We ran GGA-PBEsol on the Ti-Ta-Ru compound TiTaRu₂ (P4/mmm, tetragonal) and found that its density of states within about 0.2 eV of the Fermi level is 0.779 states/eV per atom, its mean Fermi velocity is 3.237 10⁵ m/s, its shear modulus (Hill average) is 82.94 GPa, its Young's modulus (Hill average) is 224.1 GPa, its elastic constant C11 is 370.0 GPa and its elastic constant C12 is 154.6 GPa.
When GaAl₂BN₄ (I-42m, tetragonal) (+0.8% biaxial strain in the (100) plane) is calculated with HSE06@PBE, the computed band gap is 4.3 eV.
When rock-salt strontium monosulfide (+1% uniaxial strain along [001], other dimensions held) is calculated with GGA-PBEsol (remark: doubtful), the mean electron effective mass is 0.40 electron masses.
We ran HSE on perovskite potassium magnesium hydride (-2.25% uniaxial strain along [111], other dimensions held) and found that its computed smallest direct gap is 5.963 eV.
When c-boron nitride (+1.5% uniaxial strain along [110]) is calculated with GFN1-xTB (tight binding), the volume is 6 Å³ per atom. Measurements on unstrained BN (F-43m) find a volume of 5.91 Å³/atom (diffraction).
When the W-Mo-Cu-Al compound WMoCuAl₅ (P4/mmm, tetragonal) is calculated with PET-OMat-S (machine-learned potential), the volume is 15 Å³ per atom.
When hcp Mg (P63/mmc) is calculated with PET-MAD-S 1.6 (machine-learned potential), the elastic constant C44 is 20.61 GPa, the Poisson's ratio (Hill average) is 0.269, the longitudinal speed of sound in a polycrystal is 6.062 km/s, the transverse speed of sound in a polycrystal is 3.409 km/s and the elastic Debye temperature is 398.4 K. Experiment gives it a C44 of 16.4 GPa (hcp, single crystal), a Poisson's ratio of 0.3 (acoustic wave velocities), a longitudinal speed of sound of 5770 m/s (mean value), a transverse speed of sound of 3050 m/s (298 K, annealed) and a Debye temperature of 318 K (mean value).
When the lanthanum ruthenium silicide LaRu₂Si₂ (I4/mmm, tetragonal) is calculated with GGA-PBEsol, the lattice constant a is 4.197 Å, the lattice constant c is 9.856 Å, the density is 7.598 g/cm³ and the mean distance to the nearest neighbour is 2.545 Å. Experiment gives LaRu2Si2 (I4/mmm) a = 4.22, c = 9.951 Å (diffraction).
When the Ta-Ru-Al compound Ta₂RuAl (I4/mmm, tetragonal) is calculated with GGA-PBEsol (remark: doubtful: the cell is unstable against strain in DFT), the elastic constant C11 is 115.6 GPa, the elastic constant C12 is 293.9 GPa, the elastic constant C13 is 194.2 GPa, the elastic constant C33 is 276.1 GPa and the elastic constant C44 is 91.24 GPa.
We ran PET-OMat-S (machine-learned potential) on In₂BP₂As (I-4m2, tetragonal) (remark: without LO-TO splitting) and found that its highest zone-center phonon frequency is 569 cm⁻¹.
When Li5Zr2 (R-3m) is calculated with LDA, the volume is 18 Å³ per atom.
When B3 aluminium arsenide (-3.6% uniaxial strain along [110], other dimensions held) is calculated with GW (G0W0 from PBEsol), the computed band gap is 1.7 eV. As measured, unstrained AlAs (cubic, F-43m) has a band gap of 2.16 eV (indirect).
We ran PET-OMAD-S (machine-learned potential) on YAlN2 (P3m1) (at 6 GPa) (remark: without LO-TO splitting) and found that its highest zone-center phonon frequency is 733 cm⁻¹.
We ran WC on ordered Si₀.₅Sn₀.₅ (P3m1, trigonal) and found that its computed smallest direct gap is 0.430 eV.
When BeCdSSe (P3m1, trigonal) is calculated with LDA, the hole mass (harmonic mean over directions) is 0.325 m_e.
When the tantalum vanadium tungsten carbide Ta₂VWC₂ (P3m1, trigonal) is calculated with r²SCAN, the formation energy is -0.5 eV per atom.
We ran GW (G0W0 from PBE) on 2H-SnS2 (P-3m1) and found that its computed smallest direct gap is 2.470 eV. When it is measured, the smallest direct gap is 2.88 eV (optical measurement).
We ran r²SCAN on hexagonal WC (P-6m2) (at 7.5 GPa) and found that its resistivity times mean free path, ρλ (along c) is 30.70 10⁻¹⁶ Ω m².
We ran HSE06@PBE on the indium aluminum phosphide In₂AlP₃ (I-4m2, tetragonal) and found that its computed band gap is 2.1 eV.
When orthorhombic ruthenium diboride is calculated with vdW-DF, the volume is 9 Å³ per atom. When RuB2 (Pmmn) is measured, the volume is 8.97 Å³/atom (diffraction).
We ran rev-vdW-DF2 on Li (Im-3m) (+0.8% biaxial strain in the (001) plane) and found that its resistivity times mean free path, ρλ (in the basal plane) is 9.436 10⁻¹⁶ Ω m², its resistivity times mean free path, ρλ (along c) is 9.384 10⁻¹⁶ Ω m², its energy relative to the unstrained cell is -0.112 meV/atom and its mean in-plane stress, positive in tension is -0.096 GPa.
We ran HSE06@PBE on zinc-blende ZnO (at 8 GPa) and found that its computed smallest direct gap is 2.573 eV. In the lab, ZnO (zinc blende, F-43m) at ambient pressure shows a band gap of 3.27 eV.
We ran GGA-PBEsol on δ-Ni₂Al₃ (P-3m1, trigonal) and found that its density of states within about 0.2 eV of the Fermi level is 0.263 states/eV per atom, its Drude plasma energy (mean over directions) is 5.385 eV, its Drude plasma energy (in the basal plane) is 5.756 eV, its Drude plasma energy (along c) is 4.555 eV, its resistivity times mean free path, ρλ (mean over directions) is 13.38 10⁻¹⁶ Ω m² and its resistivity times mean free path, ρλ (in the basal plane) is 11.77 10⁻¹⁶ Ω m².
We ran MACE-MPA-0 (machine-learned potential) on InAlP2 (P3m1) (-1.5% biaxial strain in the (0001) plane) and found that its volume is 23 Å³ per atom.
We ran GGA-PBE on GaBAs₂ (P-4m2, tetragonal) (-2.4% biaxial strain in the (001) plane) (remark: doubtful: the gap is so narrow that the bands may be crossed or inverted) and found that its computed band gap is 0.1 eV.
When calcium difluoride (CaF₂) (Fm-3m, cubic) (at 16 GPa) is calculated with HSE06@PBE, the computed band gap is 10.4 eV. In the lab, CaF2 (Fm-3m) at ambient pressure shows a band gap of 11.92 eV.
When NaCl-type barium monosulfide (+1% biaxial strain in the (001) plane) is calculated with r2SCAN+D3(BJ), the hole mass (harmonic mean over directions) is 0.598 m_e, the energy relative to the unstrained cell is 1.941 meV/atom and the mean in-plane stress, positive in tension is 1.095 GPa.
When B32 LiZn is calculated with r²SCAN, the bulk modulus is 47 GPa.
We ran PBE0@PBE on YGaN2 (P-4m2) (-3% biaxial strain in the (001) plane, other dimensions held) and found that its computed band gap is 2.4 eV.
When the molybdenum tantalum tungsten nitride Mo₂TaWN₂ (P4mm, tetragonal) is calculated with r²SCAN, the density is 13.34 g/cm³, the mean distance to the nearest neighbour is 2.165 Å, the lattice constant a is 3.058 Å, the lattice constant c is 7.783 Å and the mean distance from the Mo site to its first shell of neighbours is 2.153 Å.
When YAl2 (Fd-3m) is calculated with GGA-PBEsol, the volume is 20 Å³ per atom.
When the yttrium scandium antimonide YSc₃Sb₄ (Pm-3m, cubic) is calculated with GGA-PBEsol, the transverse speed of sound in a polycrystal is 2.549 km/s and the elastic Debye temperature is 286.4 K.